Compound  Symmetry  Case  Method  Remark  Formation energy [eV/atom]  lab value
ordered Zn0.5Hg0.5S0.5Te0.5  R3m  -  PBE+D3  doubtful: it includes the strain energy of another functional's geometry  -0.4  -
ordered Sn0.25Ge0.5Si0.25O2  Pmmm  -  MACE-MPA-0+D3(BJ) (machine-learned potential)  -  -2.0  -
Sr2HfNbO6  P21/c  -  PBEsol  -  -3.2  -
PbTiTe3  R3m  freestanding sheet, 1 layer  PET-OMat-S (machine-learned potential)  doubtful: it includes the strain energy of another functional's geometry  -0.5  -
ordered Hf0.5Ti0.5N  P2/m  -  r2SCAN  doubtful: it includes the strain energy of another functional's geometry  -2.0  -
PtSSe  P3m1  -  SevenNet-0 (machine-learned potential)  doubtful: it includes the strain energy of another functional's geometry  -0.3  -
RuCo2NiSi8  Pmmm  -  PET-OMat-S (machine-learned potential)  -  -0.4  -
ordered HfSe1.5S0.5  Cm  -  LDA  doubtful: it includes the strain energy of another functional's geometry  -1.4  -
ordered Cd0.5Mg0.5WO4  P2  -  r2SCAN  doubtful: it includes the strain energy of another functional's geometry  -2.4  -
BaPb3  R-3m  -  MS2  doubtful: it includes the strain energy of another functional's geometry  -0.4  formation enthalpy = -42 kcal/mol (298 K)
MnTiSe3  R3m  -  LDA  not the ground state; doubtful: it includes the strain energy of another functional's geometry  -0.7  -
Al2NP  P3m1  -  LDA  -  -0.8  -
ordered Mg0.5Zn0.5Cl2  C2/m  -  PET-OMAD-S+D3(BJ) (machine-learned potential)  -  -1.6  -
α-quartz GeO2  -  -  PBE+D3(BJ)  -  -1.6  formation enthalpy = -550 kJ/mol (298 K, thermochemical tables)
ordered Ge2Sn0.5Si0.5N4  R3m  -  PET-MAD-S 1.6 (machine-learned potential)  -  -0.1  -
Ga4P2SbAs  I-4  -  PBEsol  -  -0.3  -
alpha-WB  I41/amd  -  PBE  doubtful: it includes the strain energy of another functional's geometry  -0.4  formation enthalpy = -71.1 kJ/mol (tetragonal, 298 K)
HfWO4  Cmmm  -  PBE  doubtful: it includes the strain energy of another functional's geometry  -2.5  -
Hf3Ti  Imm2  -  WC  doubtful: it includes the strain energy of another functional's geometry  0.0  -
CoNiAsP  Pmm2  -  PET-OMat-S (machine-learned potential)  -  -0.3  -
ordered Si0.5Ge0.5  P63mc  -  r2SCAN  -  0.0  -
NaBiZr2O6  C2/m  -  SevenNet-l3i5 (machine-learned potential)  -  -2.5  -
Li2TiMoO6  R3  -  PBEsol  -  -2.5  -
rhombohedral Al4C3  -  -  PBEsol  -  -0.1  formation enthalpy = -209 kJ/mol (298 K)
Sr6SnPbO2  Fm-3m  -  PBE+D3(BJ)  -  -1.7  -
Zr6CN5  C2/m  -  PBE  -  -1.6  -
spinel ZnGa2O4  Fd-3m  -  PBE+D3  doubtful: it includes the strain energy of another functional's geometry  -1.9  -
4Hb-TaSe2  P63/mmc  -  LDA  doubtful: it includes the strain energy of another functional's geometry  -0.8  -
InAlAsBi  R3m  -  r2SCAN  -  -0.2  -
ε-AuSn2  -  -  PET-OMAD-S (machine-learned potential)  -  -0.2  formation enthalpy = -42.5 kJ/mol (by solution calorimetry)
NbMoSe4  Pmmn  sheet, 1 layer  vdW-DF2  doubtful: it includes the strain energy of another functional's geometry  -0.5  -
Hf3S4Se2  C2/m  -  rev-vdW-DF2  doubtful: it includes the strain energy of another functional's geometry  -1.7  -